- Y<sub>4</sub>Te<sub>3</sub> (#166): DFT (r2SCAN) density of states within about 0.2 eV of the Fermi level 0.605 states/eV per atom, shear modulus (Hill average) 29.75 GPa, Young's modulus (Hill average) 76.19 GPa, elastic constant C11 96.42 GPa, elastic constant C12 25.84 GPa, elastic constant C13 47.22 GPa
- Ga<sub>3</sub>Al<sub>2</sub>P<sub>4</sub>Sb (#160): DFT (r2SCAN) (remark: doubtful) electron effective mass 0.21 electron masses
- wurtzite SiGe (#186): r²SCAN+rVV10 energy of mixing from Si and Ge in the P63/mmc structure 21.01 meV/atom
- NaCrTiS<sub>4</sub> (#8): MACE-MPA-0 (machine-learned potential) (remark: without LO-TO splitting) highest zone-center phonon 339 cm⁻¹
- Ca2MgS3 (P-3m1): vdW-DF3-opt2 electron effective mass 0.44 electron masses
- MgCu<sub>4</sub>Sn (#216), +2% biaxial strain parallel to (001), zero out-of-plane strain: hybrid DFT (HSE06) density of states within about 0.2 eV of the Fermi level 0.131 states/eV per atom, energy relative to the unstrained cell 7.785 meV/atom, mean in-plane stress, positive in tension 4.014 GPa
- silver(III) oxide (Ag<sub>2</sub>O<sub>3</sub>) (#43), (100) biaxial strain, ε = -2%: DFT (r2SCAN) volume 12.2 Å³ per atom; vs observed: unstrained Ag2O3 (Fdd2): volume = 12.36 Å³/atom (diffraction)
- PbCl4 (I-42m), at 4.5 GPa: HSE06+D3 volume 25.2 Å³ per atom; vs observed: PbCl4 (C2/c) at ambient pressure: volume = 30.40 Å³/atom (150 K, diffraction)
- CsLuO<sub>2</sub> (#194), same cell size and shape as RbLuO<sub>2</sub>: DFT-PBEsol lowest optical phonon at the zone centre (negative if imaginary) 43.85 cm⁻¹, mean electronic relative permittivity 4.518, long-wavelength refractive index (mean over directions) 2.126, birefringence (extraordinary less ordinary index) -0.060
- Ag<sub>2</sub>ZnO<sub>2</sub> (#72): DFT (r2SCAN) theoretical band gap 0.73 eV
- Y<sub>3</sub>Al (#221): mBEEF density of states within about 0.2 eV of the Fermi level 1.216 states/eV per atom, mean Fermi velocity 2.995 10⁵ m/s
- NbRhIr<sub>2</sub> (#123): SG4 volume 14.5 Å³ per atom
- Sb<sub>3</sub>GaS<sub>4</sub>Te<sub>2</sub> (#8): revTPSS density of states within about 0.2 eV of the Fermi level 0.283 states/eV per atom
- LiInP (#164): DFT-PBEsol hole mass (harmonic mean over directions) 0.163 m_e, shear modulus (Hill average) 33.23 GPa, Young's modulus (Hill average) 81.81 GPa, elastic constant C11 99.81 GPa, elastic constant C12 24.18 GPa
- GaAl<sub>2</sub>N<sub>3</sub> (#186), under an applied pressure of 4 GPa: DFT (r2SCAN) lattice constant a 3.113 Å, lattice constant c 15.07 Å, density 4.351 g/cm³, mean distance to the nearest neighbour 1.889 Å, shortest distance from Al to its first shell of neighbours 1.881 Å, longest distance from Al to its first shell of neighbours 1.888 Å
- NbW<sub>4</sub> (#87): DFT-PBEsol density of states within about 0.2 eV of the Fermi level 0.393 states/eV per atom, shear modulus (Hill average) 136.7 GPa, Young's modulus (Hill average) 354.9 GPa, elastic constant C11 480.6 GPa, elastic constant C12 209.5 GPa, elastic constant C13 187.6 GPa
- Mg<sub>3</sub>ZnO<sub>4</sub> (#12): AM05 theoretical band gap 3.32 eV
- BaRuTe (P-6m2): DFT (r2SCAN) density of states within about 0.2 eV of the Fermi level 1.131 states/eV per atom, Drude plasma energy (mean over directions) 4.431 eV, Drude plasma energy (in the basal plane) 5.394 eV, Drude plasma energy (along c) 0.844 eV, resistivity times mean free path, ρλ (mean over directions) 12.09 10⁻¹⁶ Ω m², resistivity times mean free path, ρλ (in the basal plane) 8.180 10⁻¹⁶ Ω m²
- NbCo<sub>5</sub> (#189): DFT-PBEsol density 9.546 g/cm³, mean distance to the nearest neighbour 2.454 Å, lattice constant a 4.409 Å, lattice constant c 4.004 Å, mean distance from the Nb site to its 12 nearest neighbours 2.559 Å
- SrCa<sub>3</sub>Hg<sub>2</sub>Ge<sub>2</sub> (#115): MS-B86bl volume 27.2 Å³ per atom
- Ba<sub>2</sub>CuAgO<sub>8</sub> (#1): MS0 (remark: doubtful) electron effective mass 1.88 electron masses
- Zr<sub>3</sub>W<sub>3</sub>Ge<sub>2</sub>Si (#189): hybrid DFT (HSE06) bulk modulus 191 GPa
- Al<sub>3</sub>PAs<sub>2</sub> (#119): PBEsol on HSE06 bands + SOC electron mobility at 300 K (mean over directions) 490.1 cm²/(V s), electron mobility at 300 K (in the basal plane) 481.7 cm²/(V s), electron mobility at 300 K (along c) 507.0 cm²/(V s), electron mobility at 300 K (in the strained plane, on average) 481.7 cm²/(V s), electron mobility at 300 K (normal to the strained plane) 507.0 cm²/(V s), hole mobility at 300 K (mean over directions) 183.7 cm²/(V s)
- half-Heusler ScAuSn, under an applied pressure of 3 GPa: DFT-PBEsol (remark: without LO-TO splitting) highest zone-center phonon 220 cm⁻¹